Computed values

| formula | symmetry | case | theory | remark | result | experiment |
|---|---|---|---|---|---|---|
| YLa4Mg3 | P4/mmm, No. 123 | Sr replacing Y (Sr_Y), 1 out of 4 | PBEsol | - | density of states within about 0.4 eV of the Fermi level 1.179 states/eV per atom | - |
| Zn2AuZr | - | film with its surfaces parallel to the (110) planes, roughly 9 Å in thickness, outermost Zn sites occupied by Cd | HSE06 | - | density of states within about 0.2 eV of the Fermi level 0.404 states/eV per atom | - |
| BiFeAl2O6 | R3 | neutral O vacancy (3-fold site), 40-atom cell | PBEsol | not the ground state; doubtful: a label or description may not fit the structure that was computed | calculated widest gap near the Fermi level 0.776 eV; calculated gap between filled and empty levels 0.000 eV | - |
| V2ZnO4 | R3m, No. 160 | neutral vacancy on the O sublattice (v_O) (site 4 of 4), 28-atom supercell, referenced to the pure elements | WC | doubtful: it includes the strain energy of another functional's geometry | defect formation energy 5.32 eV | - |
| NiHf2Ge2(010) slab | C2/m, No. 12 | d_slab = 3.9 Å | SG4 | doubtful: it includes the strain energy of another functional's geometry | surface energy 2.16 J/m2 | - |
| Pb2AlLiO6 | R3, No. 146 | Cd replacing Li (Cd_Li), 1 out of 4 | PBEsol | doubtful: two programs disagree under PBEsol | substitution energy 1.78 eV | - |
| Ir2Zn2Ga | P4/mbm | neutral Zn vacancy, 30-atom cell | PBEsol | - | density of states within about 0.4 eV of the Fermi level 0.219 states/eV per atom | - |
| VTeSe4 | C2/m, No. 12 | 2D sheet, 3 monolayers | HSE06+D3(BJ) | - | largest spin moment on one atom 1.762 μB | - |
| CsVI3 | P63/mmc | (10-10) surface, 20.7 Å film | r2SCAN+D3(BJ)-ATM | not the ground state | electron affinity 2.24 eV | - |
| Bi2Fr9Sb | Immm, No. 71 | - | HSE06 | - | calculated band gap 0.18 eV | - |
| BaNiSi | - | (001) film, about 8 Å thick (on the ordered crystal's own axes), with Ge for the outermost Si | PBEsol | - | mean distance to the nearest neighbour 2.546 Å; height between the outermost atoms 6.454 Å; distance from a replaced site to the nearest atom of the rest of the film 2.255 Å | - |
| GaCuRhTa(110) slab | F-43m, No. 216 | d_slab = 6.5 Å | r2SCAN | - | mean distance to the nearest neighbour 2.547 Å; distance between the film's outermost nuclei 4.832 Å; shortest distance between two atoms 2.478 Å | - |
| AlAg2 | C2/m, No. 12 | - | r2SCAN+rVV10 | - | density of states within about 0.2 eV of the Fermi level 0.265 states/eV per atom | - |
| silver antimony disulfide(001) slab | P2/c, No. 13 | d_slab = 10.8 Å | HSE06 | - | surface energy 0.08 J/m2 | - |
| Cr4GeC2As(11-20) slab | P-6m2, No. 187 | d_slab = 7.3 Å | PBEsol | - | calculated band gap 0.00 eV | - |
| HfO2 | P42/nmc | - | vdW-DF3-opt1 | - | volume 10.9 Å³/atom | HfO2 (P21/c): volume 11.53 Å³/atom (diffraction) |
| Mo6Zr2S15Cl | P1, No. 1 | - | r2SCAN | - | density of states within about 0.4 eV of the Fermi level 0.237 states/eV per atom | - |
| Sn2Rh2Cu | Pmma, No. 51 | neutral vacancy on the Rh sublattice (V_Rh) (10-fold site), cell size N_atoms = 30 | HSE06 | - | density of states within about 0.4 eV of the Fermi level 0.359 states/eV per atom | - |
| Ba4ScPb3O12 | Im-3m | In substituting for Pb, 1 in 6 | PBEsol | - | density of states within about 0.4 eV of the Fermi level 0.693 states/eV per atom | - |
| Cu13Au2 | P-1, No. 2 | Li replacing Au (Li_Au), 1 out of 4 | r2SCAN+SOC | doubtful: it includes the strain energy of another functional's geometry | substitution energy -0.14 eV | - |
| PdPtMn2(110) slab | Pmmm, No. 47 | d_slab = 4.4 Å | PET-OMat-S (machine-learned potential) | not the ground state | surface energy 1.26 J/m2 | - |
| VAgF6(100) slab | C2/m, No. 12 | d_slab = 3.9 Å | PBEsol | - | mean distance to the nearest neighbour 1.850 Å; distance between the film's outermost nuclei 3.322 Å; shortest distance between two atoms 1.752 Å | - |
| L12 Fe3Pt | Pm-3m | Zn substituting for Pt, 1 in 8 | r2SCAN | - | density of states within about 0.4 eV of the Fermi level 0.835 states/eV per atom; spin polarisation near the Fermi level -72.92 %; net spin moment of the cell 73.07 μB; largest spin moment on one atom 3.079 μB | - |
| TiHf3Te8 | R-3m, No. 166 | 2D sheet, layer number N = 1 | rev-vdW-DF2 | - | cleavage energy 0.33 J/m2 | - |